Q: What does GGA-PBEsol give for PbCd6HgSe8 in Pm (+0.5% biaxial strain in the (001) plane)?
A: The average volume per atom is 30 A^3/atom.

Q: What does GFN1-xTB (tight binding) give for WNbS2Se2 in P3m1 (remark: doubtful: it relaxed to a cell whose proportions differ from the given one's by over 8%)?
A: The average volume per atom is 17 A^3/atom.

Task: estimate the PET-MAD-S 1.6 (machine-learned potential) result for Cs2SnI6 in Fm-3m (+0.75% biaxial strain in the (001) plane).
Answer: average volume per atom 45 A^3/atom
Measurements on unstrained Cs2SnI6 (Fm-3m) find a volume of 43.67 Å³/atom (293 K, diffraction).

Q: What does r²SCAN give for monoclinic Sc<sub>3</sub>In<sub>3</sub>AlN<sub>7</sub> in Cm ((001) in-plane biaxial strain of +2%)?
A: The average volume per atom is 12 A^3/atom.

Q: What does rev-vdW-DF2 give for orthorhombic Sr<sub>2</sub>Pb<sub>2</sub>O<sub>3</sub>S in Fmm2 ((001) in-plane biaxial strain of +0.8%)?
A: The average volume per atom is 21 A^3/atom.

Q: What does EAM (force field) give for orthorhombic TiTaW<sub>2</sub>Co<sub>12</sub> in Amm2?
A: The average volume per atom is 12 A^3/atom.

Task: estimate the Tersoff (force field) result for trigonal SiGe in P3m1 (uniaxial [1-100] strain of -1.5%).
Answer: average volume per atom 21 A^3/atom

Task: estimate the rev-vdW-DF2 result for orthorhombic Pb<sub>8</sub>SSe<sub>7</sub> in Amm2 (uniaxial [100] strain of +1%).
Answer: average volume per atom 29 A^3/atom

Task: estimate the MACE-MPA-0 (machine-learned potential) result for tetragonal La<sub>2</sub>RuAl<sub>8</sub> in P4/mmm.
Answer: average volume per atom 20 A^3/atom

Q: What does MACE-MPA-0+D3(BJ) (machine-learned potential) give for MoCr2Si6 in C222 (+1% biaxial strain in the (010) plane)?
A: The average volume per atom is 12 A^3/atom.

Q: What does SevenNet-l3i5 (machine-learned potential) give for orthorhombic SrCaRu<sub>2</sub>O<sub>6</sub> in Imm2 (uniaxial [100] strain of +2%)?
A: The average volume per atom is 12 A^3/atom.

Q: What does GGA-PBEsol give for cubic Ta<sub>2</sub>MoHg in Fm-3m?
A: The average volume per atom is 17 A^3/atom.

Task: estimate the SevenNet-l3i5 (machine-learned potential) result for monoclinic SnSiO<sub>4</sub> in C2 (under 4.5 GPa).
Answer: average volume per atom 15 A^3/atom

Q: What does r²SCAN give for orthorhombic LaGeNO<sub>2</sub> in Pmma?
A: The average volume per atom is 11 A^3/atom.

Q: What does GGA-PBEsol give for Zr4Al2CO in P-3m1?
A: The average volume per atom is 16 A^3/atom.

Task: estimate the GGA-PBEsol result for cubic KLaHfScO<sub>6</sub> in F-43m.
Answer: average volume per atom 14 A^3/atom

Task: estimate the PET-OMAD-S (machine-learned potential) result for TiO<sub>2</sub>-II in Pbcn.
Answer: average volume per atom 10 A^3/atom
Measurements on TiO2 (P42/mnm) find a volume of 10.40 Å³/atom (diffraction).

Task: estimate the GGA-PBE result for orthorhombic HfSi<sub>2</sub>C<sub>3</sub> in Imm2.
Answer: average volume per atom 12 A^3/atom

Task: estimate the rigid-ion Morse (force field) result for cubic Ni<sub>3</sub>ZnO<sub>4</sub> in Pm-3n.
Answer: average volume per atom 11 A^3/atom

Task: estimate the GGA-PBEsol result for tetragonal TiAl<sub>2</sub> in I4/mmm.
Answer: average volume per atom 16 A^3/atom
As measured, TiAl2 (Cmmm) has a volume of 16.09 Å³/atom (diffraction).

Q: What does GGA-PBEsol give for cubic antiperovskite Ca3GeO in Pm-3m?
A: The average volume per atom is 21 A^3/atom.
Experimentally, it has a volume of 21.14 Å³/atom (diffraction).

Task: estimate the r²SCAN result for rock-salt GeSe in Fm-3m.
Answer: average volume per atom 22 A^3/atom
In the lab, GeSe (Pnma) shows a volume of 22.91 Å³/atom (diffraction).

Q: What does GGA-PBEsol give for GeSc2SeTe3 in Imm2?
A: The average volume per atom is 27 A^3/atom.

Q: What does GGA-PBE give for monoclinic SnSi<sub>5</sub> in P2/m?
A: The average volume per atom is 23 A^3/atom.

Q: What does optB88-vdW give for hexagonal B<sub>2</sub>NSb in P-6m2?
A: The average volume per atom is 16 A^3/atom.

Q: What does GGA-PBEsol give for monoclinic HfTiO<sub>4</sub> in P2<sub>1</sub>/c (uniaxial [100] strain of +2%)?
A: The average volume per atom is 11 A^3/atom.

Task: estimate the GGA-PBE result for Sr2CrReO6 in Fm-3m (-0.5% biaxial strain in the (001) plane) (remark: doubtful).
Answer: average volume per atom 12 A^3/atom

Q: What does RPBE give for Mg2ZrTiO6 in Amm2?
A: The average volume per atom is 14 A^3/atom.

Q: What does MS2 give for orthorhombic NiSi in Pmmn (uniaxial [001] strain of -4.5%)?
A: The average volume per atom is 11 A^3/atom.
Experimentally, unstrained NiSi (Pnma) has a volume of 12.09 Å³/atom (diffraction).

Task: estimate the GGA-PBEsol result for monoclinic YScAlN<sub>3</sub> in C2/m.
Answer: average volume per atom 12 A^3/atom

Task: estimate the GGA-PBE result for rhombohedral CoNiSi<sub>4</sub> in R-3m (uniaxial [0001] strain of +1.5%).
Answer: average volume per atom 13 A^3/atom

Q: What does PET-MAD-S 1.6 (machine-learned potential) give for alpha-Li<sub>3</sub>N (uniaxial [0001] strain of -1%)?
A: The average volume per atom is 11 A^3/atom.
Experimentally, unstrained Li3N (P6/mmm) has a volume of 11.36 Å³/atom (diffraction).